[HSE06] Cu2CdSiS4 (space group I-42m, No. 121), (100) surface, t_film = 5.4 Å: calculated bandgap = 1.97 eV; vs experiment: bulk Cu2CdSiS4 (orthorhombic, Pmn21): band gap = 2.45 eV
[HSE06] Ba2Ag4Sn3Bi (space group P-4m2, No. 115), neutral Ag_{Sn} (5-fold site), vs. pure elements, 30 atoms/cell (remark: doubtful: it includes the strain energy of another functional's geometry): defect formation enthalpy ΔH_f = 0.73 eV
[r2SCAN] antiperovskite Sr3SnO (space group Pm-3m, No. 221), F_{O}, 1 out of 7: unit-cell parameter a = 5.157 angstrom, average bond length at the dopant site (6 nearest neighbors) = 2.677 angstrom, relative change in volume per atom = 0.587 %
[r2SCAN] SrIrRhO6 (space group P312, No. 149), neutral Sr_{i}, vs. pure elements, 27 atoms/cell: defect formation enthalpy ΔH_f = -3.20 eV
[LDA] WMoS3Se (space group Pmc2_1, No. 26), freestanding sheet, 3-layer slab (remark: doubtful): electron affinity χ = 5.01 eV
[HSE06] SrTiF6 (space group R-3m, No. 166): unit-cell parameter a = 7.208 angstrom, lattice parameter c = 7.047 angstrom, ρ = 3.920 g/cc, mean nearest-neighbour distance = 1.964 angstrom, minimum distance between any two atoms = 1.861 angstrom
[HSE06] FePt2Ni6 (space group C2/m, No. 12), (100) surface, t_film = 7.7 Å: total magnetic moment per atom = 1.04 μ_B/atom
[r2SCAN] L10 NiFe (space group P4/mmm), V substituting for Ni, 12.5% V (remark: doubtful): average DOS within approximately ±0.4 eV of the Fermi level = 0.677 states/eV per atom, spin polarization P close to the Fermi level = -60.10 %, net spin magnetic moment per cell = 24.22 μ_B, maximum spin magnetic moment on a single atom = 2.863 μ_B
[r2SCAN] tetragonal CsReO4 (space group I4_1/amd, No. 141), (001) surface, t_film = 7.3 Å: electron affinity χ = 2.94 eV
[TASK] La2WO6 (space group P2_1/c, No. 14), Cl_{O} (site 2 of 3), 8.33% Cl-doped: net spin magnetic moment per cell = 1 μ_B
[r²SCAN+rVV10] triclinic RuP4: median of the energy distribution of optical transitions = 4.323 eV
[PBEsol] AuCu8, slab cut parallel to the (101) plane, t_film ≈ 10 Å, surface ∥ parent {311}_cubic, outermost Cu → Mn: total magnetic moment per atom = 0.91 μ_B/atom
[LDA] In3Ga2N5 (space group Cm, No. 8), neutral Va_{In} (site 3 of 3), periodic cell with 30 atoms (remark: doubtful: the moment doesn't fit the electron count, so bands are partly filled on this k-mesh): net spin magnetic moment per cell = 2.751 μ_B, maximum spin magnetic moment on a single atom = 0.714 μ_B
[revTPSS] Rb2LiIrH6 (space group P-3m1), (11-20) surface, 11.8 Å film (remark: doubtful: it includes the strain energy of another functional's geometry): γ_surf = 0.30 J m-2
[vdW-DF-cx] Ca3As2P (space group P-62m, No. 189): average DOS within approximately ±0.4 eV of the Fermi level = 0.089 states/eV per atom
[r2SCAN] SrPbTi2O6 (space group C2/m), neutral Ti vacancy (site 2 of 2), 40-atom cell: average nearest-neighbor outward relaxation at the defect site = 0.419 angstrom, maximum host-atom displacement = 3.110 angstrom
[SCAN+rVV10] HfPtAl (space group P31m, No. 157), neutral Va_{Al}, periodic cell with 27 atoms: average DOS within approximately ±0.4 eV of the Fermi level = 0.456 states/eV per atom
[HSE06] CrIr5 (space group P-62m), (10-10) surface, 8.1 Å film: average DOS within approximately ±0.2 eV of the Fermi level = 0.503 states/eV per atom, spin polarization P close to the Fermi level = 32.90 %, maximum spin magnetic moment on a single atom = 3.006 μ_B
[HSE06] LaPt4Zn2Al (space group R-3m): average DOS within approximately ±0.4 eV of the Fermi level = 0.374 states/eV per atom
[PBEsol] CoCu6Al (space group R-3m, No. 166), (11-20) surface, t_film = 8.0 Å: work function Φ = 4.87 eV
[r2SCAN] YIrSi3 (space group I4mm, No. 107), (100) surface, t_film = 4.2 Å: mean nearest-neighbour distance = 2.493 angstrom, geometric slab thickness excluding atomic radii = 2.329 angstrom, minimum distance between any two atoms = 2.371 angstrom
[SCAN+rVV10] rutile-type MoO2, (110) surface, t_film = 10.4 Å: average DOS within approximately ±0.2 eV of the Fermi level = 0.386 states/eV per atom
[HSEsol] FeCo4Ir7 (space group P2/m, No. 10): calculated bandgap = 0.00 eV
[LDA] 2H-TaS2, freestanding sheet, 4-layer slab: work function Φ = 6.23 eV; vs experiment: TaS2 (P63/mmc): work function = 5.6 eV
[r2SCAN] TaMnCo2 (space group Fm-3m, No. 225), vanadium substituting for manganese, 1 out of 8: average DOS within approximately ±0.4 eV of the Fermi level = 0.450 states/eV per atom, spin polarization P close to the Fermi level = 74.68 %, net spin magnetic moment per cell = 45.84 μ_B, maximum spin magnetic moment on a single atom = 3.684 μ_B
[PET-OMat-S (machine-learned potential)] BaRh2GeP (space group I4mm, No. 107), (100) surface, t_film = 8.0 Å: γ_surf = 1.01 J m-2
[PBEsol+D3(BJ)] Al6P5Sb (space group C2, No. 5), (100) surface, t_film = 5.9 Å: electron affinity χ = 5.14 eV
[PBEsol+DMFT] InFeF3 (space group Pm-3m): largest long-lived d-shell local moment in the paramagnetic state = 3.911 μ_B, largest instantaneous d-electron local moment = 3.922 μ_B
[HSE06] MnCo2Al, slab cut parallel to the (110) plane, thickness ≈ 10 Å, Sn substituted for the outermost Al (remark: doubtful): work function Φ = 4.43 eV
[PBEsol+DMFT] Hf6ZrNbN8 (space group P3m1, No. 156), C_{N} (site 7 of 8), 12.5% C-doped: largest long-lived d-shell local moment in the paramagnetic state = 0.000 μ_B, largest instantaneous d-electron local moment = 1.580 μ_B
[LDA+U] MnHfAs2O8 (space group I-4m2, No. 119), neutral Mn_{As} (site 2 of 2), periodic cell with 36 atoms (remark: not the ground state): net spin magnetic moment per cell = 17 μ_B, maximum spin magnetic moment on a single atom = 4.635 μ_B
[r2SCAN] Ti2Fe3Sb2 (space group R3m, No. 160), (11-20) surface, t_film = 6.3 Å: γ_surf = 1.98 J m-2